Computed values

1. K₄BrCl₃ (No. 44): MS0 energy of mixing from KCl and KBr in the P63/mmc structure 4.103 meV/atom
2. CaSnSeO6 (P312): DFT-r2SCAN electron effective mass 0.48 m_e
3. Cs₂Ag₂HfS₄ (No. 21): DFT (LDA) (remark: doubtful: it includes the strain energy of another functional's geometry) formation energy -1.1 eV/atom
4. SnGe3 (Pmn21): GFN1-xTB (tight binding) volume 26 Å³/atom
5. SrIrNiP2 (I-4m2): DFT-HSE06 density of states within about 0.2 eV of the Fermi level 0.449 states/eV per atom, elastic constant C11 186.8 GPa, elastic constant C12 56.41 GPa, elastic constant C13 59.59 GPa, elastic constant C33 107.3 GPa, elastic constant C44 26.03 GPa
6. Sr₂Br₃Cl (No. 115): DFT-PBEsol bulk modulus 33 GPa
7. Sn4Ge2SeTe5 (P3m1): DFT-r2SCAN volume 30 Å³/atom
8. K2ZrH6 (P-62m): HLE16 calculated smallest direct gap 4.209 eV
9. Hf3Ti2In (Cmmm): DFT-r2SCAN formation energy -0.1 eV/atom
10. NbAl₇ (No. 225): DFT-PBEsol (remark: without LO-TO splitting) highest zone-center phonon 333 cm-1
11. LaBiO₂I₂ (No. 99): DFT-PBEsol elastic constant C13 10.92 GPa, elastic constant C33 16.83 GPa, elastic constant C44 9.20 GPa, Poisson's ratio (Hill average) 0.223, longitudinal speed of sound in a polycrystal 2.656 km/s, transverse speed of sound in a polycrystal 1.586 km/s
12. AlSnTe₃ (No. 162): r2SCAN+rVV10 lowest optical phonon at the zone centre (negative if imaginary) 31.90 cm⁻¹
13. NbRh₃Ga₂ (No. 123): DFT-HSE06 lowest optical phonon at the zone centre (negative if imaginary) 95.05 cm⁻¹
14. Pd₃Mg₂In (No. 164): DFT (LDA) density of states within about 0.4 eV of the Fermi level 0.374 states/eV per atom, energy of mixing from PdIn and PdMg in the Pm-3m structure -44.82 meV/atom
15. delafossite copper(I) gallium oxide, at p = 7.5 GPa: r2SCANh calculated smallest direct gap 3.529 eV [experiment: CuGaO2 (Pna21) at ambient pressure: band gap = 1.47 eV (powder, diffuse reflectance absorption edge)]
16. Ba₂CdTeO₆ (No. 148): DFT-PBEsol static dielectric constant 19
17. Tl₂TiBr₆ (No. 12): GLLB-SC hole mass (harmonic mean over directions) 1.706 m_e
18. W₂V₂CN₃ (No. 6): DFT-PBEsol density of states within about 0.2 eV of the Fermi level 0.490 states/eV per atom, shear modulus (Hill average) 126.3 GPa, Young's modulus (Hill average) 336.4 GPa, Poisson's ratio (Hill average) 0.332, longitudinal speed of sound in a polycrystal 6.570 km/s, transverse speed of sound in a polycrystal 3.298 km/s
19. Sn₂Se (No. 194): DFT-PBEsol density of states within about 0.2 eV of the Fermi level 0.414 states/eV per atom
20. yttrium oxytelluride (Y₂O₂Te) (No. 139): DFT-HSE06 calculated band gap 1.7 eV
21. silver metaborate (AgBO₂) (No. 15): r2SCAN+rVV10 electron effective mass 0.69 m_e
22. Y3LuZn2In2 (P-4m2): DFT-r2SCAN volume 24 Å³/atom
23. elemental bromine (Br) (No. 14): r2SCAN+D3(BJ) (remark: without LO-TO splitting) highest zone-center phonon 259 cm-1 [experiment: Br (Cmce): highest zone-centre phonon = 302 cm⁻¹ (Raman spectroscopy)]
24. Sr₅Te₂S₂Se (No. 12): DFT-r2SCAN mean electronic relative permittivity 4.851, long-wavelength refractive index (mean over directions) 2.203
25. Hf2NbTe6 (P-31m): DFT (LDA) (remark: doubtful: it includes the strain energy of another functional's geometry) formation energy -0.6 eV/atom
26. B2 NiMn: DFT (LDA) volume 11 Å³/atom [experiment: volume = 13.23 Å³/atom (diffraction)]
27. monoclinic CaGe₂O₅: DFT-HSE06 calculated band gap 4.6 eV
28. AgAsO₃ (No. 12): GAM electron effective mass 0.26 m_e
29. Mn₃Mo (No. 71), (001) biaxial strain, ε = -1.6%: optB86b-vdW magnetic moment 0.8 μB/atom
30. In2Al3As3Bi2 (R3m): DFT-PBEsol density of states within about 0.2 eV of the Fermi level 0.162 states/eV per atom
31. HfPt₄Se₉Te (No. 156): DFT (LDA) (remark: doubtful: it relaxed to a cell whose proportions differ from the given one's by over 8%) density of states within about 0.4 eV of the Fermi level 0.297 states/eV per atom
32. CsMgAgSe₂ (No. 67), with the lattice vectors of CsMgAgS₂: DFT-HSE06 calculated smallest direct gap 3.053 eV